Computed values

tetragonal Na2CdSnTe4 in I-4, #82 by MACE-MPA-0 (machine-learned potential) -> average volume per atom 39 Å³ per atom
orthorhombic Zr2Fe2Al in Immm, #71, +1.5% uniaxial strain along [100] by r2SCAN -> min. optical phonon freq. at Γ (imag. as negative) 136.9 cm⁻¹
orthorhombic Ag10PtAu in Fmmm, #69 by r2SCAN -> average volume per atom 17 Å³ per atom
orthorhombic YAg in Cmcm, #63 by BEEF-vdW -> heat of formation -0.3 eV per atom [experiment: YAg (Pm-3m): formation enthalpy -53.6 kJ/mol]